EuCo2As2 (I4/mmm): calculated and measured properties

Lattice constant c: calculated: DFT-PBE 10.47 Å; DFT-PBEsol 10.21 Å | measured: 11.232 Å (ThCr2Si2-type tetragonal, 300 K, diffraction); 11.512 Å (ThCr2Si2 type, single crystal, 293 K, single-crystal X-ray diffraction); 11.101 Å (tetragonal ThCr2Si2-type, 300 K, synchrotron powder XRD); 11.063 Å (295 K, laboratory powder XRD)
Net moment: calculated: PW91 1.673 μB/atom; DFT-PBE 1.668 μB/atom; DFT-PBEsol 1.637 μB/atom; DFT-r2SCAN 1.76 μB/atom | measured: 1.408 μB (saturation moment per atom, body-centered tetragonal ThCr2Si2 type, 2 K, high-field magnetization)
Bulk modulus: calculated: DFT-r2SCAN 86 GPa | measured: 48 GPa (powder, synchrotron XRD in a diamond anvil cell)
Lattice constant a: calculated: DFT-PBE 4.022 Å; DFT-PBEsol 3.958 Å | measured: 3.91 Å (single crystal, 295 K, single-crystal XRD); 3.967 Å (295 K, laboratory powder XRD); 3.948 Å (ThCr2Si2-type tetragonal, 300 K, diffraction); 3.929 Å (ThCr2Si2 type, single crystal, 293 K, single-crystal X-ray diffraction)